First-principles data

Compound; Symmetry; Case; expt.; Theory; Average volume per atom [Å³ per atom]
ordered W0.5Mo0.5Al5; P312; uniaxial strain ∥ [1-100]: +1%; -; DFT (PBE); 15.6
Ga2Al3As5; I-4m2; +1.6% biaxial strain in the (001) plane; -; GFN1-xTB (tight binding); 22.9
Al3Ge2; P4/mbm; -; -; TPSS; 17.8
Cs2PbSnI6; P4/m; -1.2% biaxial strain in the (001) plane; -; PET-OMat-S (machine-learned potential); 48.9
FeB-type LaSi; Pnma; -; volume = 25.16 Å³/atom (diffraction); DFT (r2SCAN); 25.8
ScYAl2O6; R3; -; -; DFT (PBEsol); 10.0
Cs2TiCl3Br3; R3m; pressurized to 3 GPa; -; DFT (PBEsol); 27.0
ordered PbSe0.5Te0.5; R-3m; -1% isotropic strain within the (0001) plane; -; DFT-LDA; 29.2